Calculated properties

tetragonal Ge1 Si7 Ti4 (P4mm) was studied in HSE12s+SOC, where its atomic volume equals 14.2 Å^3/atom.
Within HSE12s, tetragonal La1 Ru1 Sn1 (P4/nmm) is found to have a density of states within about 0.2 eV of the Fermi energy of 0.837 states/eV per atom.
Experimentally, Gd2O3 (Ia-3) has a formation enthalpy of -1819.6 kJ/mol (298.15 K). Within DFT-r2SCAN, hexagonal Gd2O3 (P-3m1) is found to have a formation energy from the elements of -3.69 eV/atom.
Within DFT-HSE06, rhombohedral bismuth ferrite (R3c) (+1% equibiaxial strain in (10-10)) is found to have a wavenumber of the lowest-lying optical phonon at the Brillouin zone centre (negative if imaginary) of 69.65 cm⁻¹.
half-Heusler VFeSb was studied in AM05, where its atomic volume equals 15.5 Å^3/atom.
hexagonal Sb4 Si3 (P6_3/m) was studied in DFT-PBEsol (remark: doubtful), where its density of states within about 0.4 eV of the Fermi energy equals 0.335 states/eV per atom.
As measured, Cd0.6Mg0.4Te (alloy, F-43m) has a band gap of 2.35 eV (film, 5 K). Within TPSS, Mg2Cd3Te5 (I-4m2) is found to have a calculated VBM–CBM gap of 1.51 eV.
When NaSnAs (P63mc) is measured, the band gap is 0.65 eV (powder, diffuse reflectance). NaSnAs (P3m1) was studied in DFT-HSE06, where its calculated VBM–CBM gap equals 0.77 eV.
rhombohedral Cu1 Pd2 Sn4 (R-3m) (-1.6% equibiaxial strain in (10-10)) was studied in DFT-r2SCAN, where its unit cell dimension a equals 4.351 Å, its lattice parameter c equals 26.78 Å, its mass per unit volume equals 8.682 g/cm³, its avg. NN distance rNN equals 2.654 Å, its distance from copper to the closest atom in its first coordination shell equals 2.559 Å and its maximum first-shell Cu–neighbour separation r_max equals 2.788 Å.
cubic Te1 Zr3 (Pm-3n) was studied in DFT (LDA) (remark: doubtful: it includes the strain energy of another functional's geometry), where its formation energy from the elements equals -0.43 eV/atom.
tetragonal La1 Sn1 Y2 (P4/mmm) was studied in PET-MAD-S 1.6 (machine-learned potential), where its atomic volume equals 31.3 Å^3/atom.
Cd5Cu (P4/mmm) was studied in DFT-PBEsol, where its density of states within about 0.2 eV of the Fermi energy equals 0.365 states/eV per atom.
Within HSEsol, orthorhombic Ni1 V2 (Fmmm) is found to have a density of states within about 0.2 eV of the Fermi energy of 0.650 states/eV per atom and a ⟨vF⟩ of 4.670 10⁵ m/s.
Within MACE-MPA-0 (machine-learned potential), monoclinic K3 Na1 O10 S4 (Pm) (remark: doubtful: it relaxed to a cell whose proportions differ from the given one's by over 8%) is found to have an atomic volume of 18.5 Å^3/atom.
Within DFT-PBEsol, tetragonal Ga1 Ir2 Mo1 (P4/mmm) is found to have a calculated VBM–CBM gap of 0.00 eV.
Within rVV10, Au2Al2Se3S (Pm) is found to have an atomic volume of 25.4 Å^3/atom.